Computed values

Calculations on cubic perovskite lead titanate with DFT-PBE yield a VRH Poisson's ratio of 0.276, a polycrystalline longitudinal elastic wave velocity v_l of 6.042 km/s, a transverse acoustic velocity v_T in polycrystalline form of 3.362 km/s and a Debye temperature from elastic constants of 480.3 K. Experimentally, PbTiO3 (tetragonal perovskite, P4mm) has a Poisson's ratio of 0.2. Experimentally, PbTiO3 (P4mm) has a Debye temperature of 337 K (polycrystal, calorimetric, specific heat).

With DFT (LDA), we obtain for As3Ga4P (space group #8) (-3% biaxial strain in the (001) plane, other dimensions held) an electron effective mass of 0.15 m_0. As measured, GaP0.25As0.75 (alloy, F-43m) has an electron mass of 0.15 m_e (5.7e+18 carriers per cm³, 300 K, n-type, reflectivity and Faraday rotation).

Calculations on H2Na2OS (space group #6) with DFT-PBEsol yield an average volume per atom of 14 Å³/atom.

With MACE-MPA-0+D3(BJ) (machine-learned potential), we obtain for cubic strontium titanate (space group #221) an average volume per atom of 12 Å³/atom. In experiments on SrTiO3 (Pm-3m), the volume is 11.85 Å³/atom (diffraction).

With DFT-PBEsol, we obtain for Zr2PtNiGe2 (space group P-4m2) an electron effective mass of 0.73 m_0.

Calculations on a sheet of SnSiS2Se2 (+2.4% biaxial strain in its plane) with PBEsol+D3(BJ) (remark: doubtful) yield an ionization potential of 5.8 eV.

Calculations on GeSiTaTi (space group #47) (+1.5% biaxial strain in the (001) plane) with DFT (LDA) yield a calculated bandgap of 0.0 eV.

With DFT-PBE, we obtain for AlMn8Nb3 (space group #156) (-3% biaxial strain in the (0001) plane, other dimensions held) (remark: doubtful) an E_strained − E_unstrained of 41.91 meV per atom.

With PET-OMat-S (machine-learned potential), we obtain for Al2As8Ga3In3 (space group #156) a K_0 of 55 GPa.

With DFT-PBE, we obtain for OTeZr (space group #216) an E_form of -0.8 eV atom⁻¹.

With SCAN, we obtain for Ge3Si3Sn2 (space group #160) (remark: doubtful) an electronic density of states near the Fermi level (within about 0.2 eV) of 0.022 states/eV per atom.

With DFT-r2SCAN, we obtain for BiIn2Ni6Sb (space group #25) (+1% biaxial strain in the (100) plane, other dimensions held) an electronic density of states near the Fermi level (within about 0.2 eV) of 0.568 states/eV per atom, an E_strained − E_unstrained of 2.601 meV per atom and a mean in-plane normal stress in the tension-positive convention of 2.598 GPa.

With DFT-PBE, we obtain for Al3InO6 (space group #148) (R-3 order with 50% unlike pairs) a calculated density of 4.933 g/cc, an average nearest-neighbor distance ⟨d_NN⟩ of 1.914 Å, a unit-cell parameter a of 5.003 Å and a unit-cell parameter c of 27.18 Å.

With Stillinger-Weber (force field), we obtain for Cd4SSeTe2 (space group R3m) an average volume per atom of 30 Å³/atom.

Calculations on C3Ta2Zr (space group #164) (+3.6% biaxial strain in the (0001) plane) with DFT-r2SCAN yield an average volume per atom of 12 Å³/atom.

Calculations on As2CCa2Sc2 (space group #187) with SevenNet-l3i5 (machine-learned potential) yield a lowest zone-centre optic mode frequency (negative when imaginary) of 71.55 cm⁻¹.